Calculated properties

Task: estimate the PBEsol+SOC result for substitutional Li on the W site (Li(W)) in WP2 (space group #36) (25% Li doping).
Answer: density of electronic states g(E) within roughly 0.4 eV on either side of the Fermi level 0.264 states/eV per atom

Task: estimate the AM05 result for the (001) facet of Ca2PN3 (space group #64) (film thickness 11.2 Å) (remark: doubtful: it includes the strain energy of another functional's geometry).
Answer: surface energy σ 1.18 J/m^2

Task: estimate the optB86b-vdW result for the (100) facet of AlTaY (space group #129) (film thickness 6.1 Å).
Answer: calculated bandgap 0.00 eV

Q: What does HSE06 give for the (100) surface of VBiO3 (space group Pnma) (8.4 Å film)?
A: The largest local spin magnetic moment μ_spin is 1.670 μ_B.

Q: What does PBEsol give for delta′-Ti2N?
A: The density of electronic states g(E) within roughly 0.4 eV on either side of the Fermi level is 0.466 states/eV per atom.

Q: What does r²SCAN give for a neutral As vacancy (6-fold site) in ScRh6As4 (space group P-6m2) (33-atom cell)?
A: The avg. 1NN radial relaxation around the defect (+ outward, − inward) is -0.030 Å and the largest atomic shift in the host crystal is 0.665 Å.

Q: What does optPBE-vdW give for VGdO4 (space group #88)?
A: The largest local spin magnetic moment μ_spin is 6.772 μ_B.

Q: What does r²SCAN give for a neutral missing O atom (v(O)) (next to 1 Ir) in InIrSc2O8 (space group #65) (24-atom supercell, referenced to the pure elements)?
A: The formation enthalpy is 1.90 eV.

Q: What does optB88-vdW give for Mg substituting for Ti (12-fold site) in Ti5Se4 (space group I4/m) (1 in 15)?
A: The density of electronic states g(E) within roughly 0.4 eV on either side of the Fermi level is 0.752 states/eV per atom.

Q: What does HSE06 give for the (100) facet of CoIr3 (space group #139) (film thickness 5.6 Å)?
A: The workfunction is 5.24 eV.

Task: estimate the r²SCAN result for Bi2Si2O7 (space group #12).
Answer: me* 0.71 m₀

Q: What does PBEsol give for substitutional Ru on the Ir site (Ru(Ir)) in IrBaNaH6 (space group #216) (substitution level 1/4)?
A: The net spin magnetisation per cell is 0.999 μ_B and the largest local spin magnetic moment μ_spin is 0.884 μ_B.

Q: What does HISS give for the (010) facet of Ga2In3P2As3 (space group #8) (film thickness 8.2 Å)?
A: The conduction band minimum below the vacuum level is 3.71 eV.

Experimentally, Sb2SeTe2 (R-3m) has a volume of 30.32 Å³/atom (302 K, diffraction).
Task: estimate the rev-vdW-DF2 result for Sb2SeTe2 (space group #12).
Answer: cell volume per atom 30.8 Å3/atom

Task: estimate the r²SCAN result for Pb substituting for Ga in ScPd2Ga (space group Fm-3m) (12.5% Pb).
Answer: lattice constant a 6.377 Å, average nearest-neighbor distance at the 8-coordinate dopant site 2.886 Å and atomic volume change ΔΩ/Ω0 1.934 %

Q: What does HSEsol give for Hf4S3Se3Te2 (space group #1)?
A: The density of electronic states g(E) within roughly 0.4 eV on either side of the Fermi level is 0.113 states/eV per atom.